With LDA, we obtain for rocksalt NaCl (No. 225) (under uniaxial strain of -1% in the [001] direction) (remark: doubtful; without LO-TO splitting) a highest optical phonon frequency at Γ of 214 cm⁻¹. Experiment gives NaCl (Fm-3m) a highest zone-centre phonon of 164 cm⁻¹ (film, far-infrared transmission). With r²SCAN+rVV10, we obtain for In3SbSe3Te3 (Pm) (on the lattice of Bi3SbSe3Te3) (remark: without LO-TO splitting) a highest optical phonon frequency at Γ of 187 cm⁻¹. With PET-MAD-S 1.6 (machine-learned potential), we obtain for Al2 As1 Sb1 (No. 156) (remark: without LO-TO splitting) a highest optical phonon frequency at Γ of 351 cm⁻¹. With MACE-MPA-0 (machine-learned potential), we obtain for Hf1 N3 Zr2 (No. 164) (remark: without LO-TO splitting) a highest optical phonon frequency at Γ of 480 cm⁻¹. Calculations on Mo1 N2 Zr1 (No. 187) with PET-MAD-S 1.6 (machine-learned potential) (remark: without LO-TO splitting) yield a highest optical phonon frequency at Γ of 527 cm⁻¹. With PBE, we obtain for Bi1 Hg2 (No. 227) (remark: without LO-TO splitting) a highest optical phonon frequency at Γ of 125 cm⁻¹. Calculations on hexagonal La2O3 ((0001)-plane biaxial strain: -1.5%) with PBEsol (remark: without LO-TO splitting) yield a highest optical phonon frequency at Γ of 442 cm⁻¹. In experiments on unstrained La2O3 (P-3m1), the highest zone-centre phonon is 408 cm⁻¹ (single crystal, Raman spectroscopy). Calculations on Ni1 O3 Sc1 (No. 99) with MACE-MPA-0 (machine-learned potential) (remark: doubtful: it relaxed to a cell whose proportions differ from the given one's by over 8%; without LO-TO splitting) yield a highest optical phonon frequency at Γ of 607 cm⁻¹. Calculations on sulvanite-type Cu3TaSe4 (+2.4% [111] uniaxial strain, lateral dimensions fixed) with PBEsol (remark: without LO-TO splitting) yield a highest optical phonon frequency at Γ of 278 cm⁻¹. With Stillinger-Weber (force field), we obtain for Cd1 Hg2 Te4 Zn1 (No. 111) (remark: without LO-TO splitting) a highest optical phonon frequency at Γ of 249 cm⁻¹. With r²SCAN+D3(BJ)-ATM, we obtain for perovskite KMgF3 (Pm-3m) (remark: without LO-TO splitting) a highest optical phonon frequency at Γ of 486 cm⁻¹. Experimentally, it has a highest zone-centre phonon of 457 cm⁻¹ (at room temperature, by far-infrared reflectivity, on a single crystal). With PBE, we obtain for Au1 Br3 Na1 (No. 12) (remark: without LO-TO splitting) a highest optical phonon frequency at Γ of 224 cm⁻¹.